First-principles data

- orthorhombic Sr3PbO4 (Amm2): SevenNet-0 (machine-learned potential) E_form -2.33 eV/atom
- tetragonal YIrP2 (I-4m2), on the lattice of YNiP2: optB88-vdW (remark: without LO-TO splitting) highest-frequency Γ mode without LO–TO splitting 459 cm^-1
- monoclinic ZrSnO4 (C2/c): rigid-ion Morse (force field) volume per atom 11.8 Å^3/atom
- tetragonal Ca3STe2 (I4/mmm): GGA-PBEsol lowest optical phonon frequency at Γ (imaginary shown as negative) 51.71 cm^-1, average high-frequency dielectric constant 6.435, directionally averaged lattice thermal conductivity κL at 300 K 4.228 W/mK, lattice thermal conductivity κ⊥ (normal to c) at 300 K 5.013 W/mK, isotopically pure lattice thermal conductivity κ_pure at 300 K, averaged over x, y and z 4.356 W/mK, isotropically averaged refractive index n(λ → ∞) 2.537
- orthorhombic Ca4MgTe4S (Immm): SevenNet-l3i5+D3(BJ) (machine-learned potential) (remark: doubtful: the cell and its end members may not have kept one structure) mixing energy relative to Ca4MgS5 and Ca4MgTe5 in the Immm structure 28.96 meV/atom
- tetragonal ZrAgGa2 (P4/mmm), at 1.5 GPa: PET-OMAD-S (machine-learned potential) lowest optical phonon frequency at Γ (imaginary shown as negative) 88.89 cm^-1
- orthorhombic MoMnIrNi (Pmmm): r2SCAN+rVV10 (remark: doubtful) calculated bandgap energy 0.00 eV
- trigonal Pt2Ag (P-3m1): r²SCAN volume per atom 15.8 Å^3/atom
- orthorhombic Al2PNbO8 (Cmmm): LDA calculated lowest direct band-gap energy E_dir 0.815 eV
- rhombohedral NiSnF6 (R-3): HSEsol calculated bandgap energy 5.22 eV
- tetragonal TaMnIr2 (I-4m2): WC (remark: not the ground state) density of electronic states g(E) within roughly 0.2 eV on either side of the Fermi level 0.836 states/eV per atom, average band velocity magnitude at EF 2.851 10⁵ m/s, spin polarization near EF 21.98 %, largest on-site spin moment 2.640 μB
- monoclinic CsHSe (Pm): AK13 (remark: doubtful) orientationally averaged effective hole mass (harmonic average) 1.589 m_0
- tetragonal Ti2Ge (I4/mcm): GGA-PBEsol E_form -0.63 eV/atom
- tetragonal AgInAl3 (I4mm): GGA-PBEsol (remark: doubtful) density of electronic states g(E) within roughly 0.4 eV on either side of the Fermi level 0.286 states/eV per atom
- hexagonal NaO (P63/mmc), at 3 GPa: SevenNet-0 (machine-learned potential) volume per atom 12.2 Å^3/atom; vs experiment: NaO (P-62m) at ambient pressure: volume 12.40 Å³/atom (diffraction)
- hexagonal RuAl4 (P-6m2): HSEsol calculated bandgap energy 0.00 eV
- CsCl-type RuAl: r2SCAN-L density of electronic states g(E) within roughly 0.4 eV on either side of the Fermi level 0.794 states/eV per atom
- orthorhombic Cu2ZnSnSe2S2 (Cmm2): r²SCAN E_form -0.52 eV/atom
- monoclinic La6Sb2Se3S (C2): PET-OMat-S (machine-learned potential) E_form -1.76 eV/atom
- cubic NaMoIn2F6 (Fm-3m): GGA-PBEsol conduction-band effective mass 0.43 m_0
- trigonal Ge5Si2C (P3m1), +0.75% uniaxial strain along [11-20]: r²SCAN volume per atom 19.4 Å^3/atom
- monoclinic Zn3Si2GeP6 (C2): LDA orientationally averaged effective hole mass (harmonic average) 0.240 m_0, mixing energy relative to ZnGeP2 and ZnSiP2 in the P-4m2 structure -0.489 meV/atom
- tetragonal BaCdTe2 (I-4m2): WC E_form -1.00 eV/atom
- HgMg5S3Se3 (P3m1): HSE (remark: without LO-TO splitting) highest-frequency Γ mode without LO–TO splitting 388 cm^-1
- orthorhombic EuScZn4 (Pmmm): HSE (remark: without LO-TO splitting) highest-frequency Γ mode without LO–TO splitting 208 cm^-1
- MgZnHgO3 (P2/m), -2% uniaxial strain along [001]: GGA-PBEsol volume per atom 11.8 Å^3/atom
- rhombohedral RbIrSe2 (R-3m): WC (remark: doubtful: it includes the strain energy of another functional's geometry) E_form -0.62 eV/atom
- cubic BeZn3Te4 (P-43m), +3% biaxial strain in the (001) plane, other dimensions held: GGA-PBEsol calculated lowest direct band-gap energy E_dir 1.399 eV
- cubic MnGe (P213), at 15 GPa: HSE density of electronic states g(E) within roughly 0.2 eV on either side of the Fermi level 0.405 states/eV per atom, spin polarization near EF -58.66 %, largest on-site spin moment 3.394 μB; vs experiment: MnGe (B20, P213) at ambient pressure: ordered moment 1.81 μB (for Mn, neutron powder diffraction)
- EuAg2Zn2 (I4/mmm), on the lattice of CaAg2Zn2: HSE calculated bandgap energy 0.00 eV
- cubic Fr2MoCuI6 (Fm-3m): PBEsol+U (remark: not the ground state; without LO-TO splitting) highest-frequency Γ mode without LO–TO splitting 171 cm^-1
- HfSSe (P3m1), -1.6% biaxial strain in the (0001) plane: r2SCAN+D3(BJ) lowest optical phonon frequency at Γ (imaginary shown as negative) 18.54 cm^-1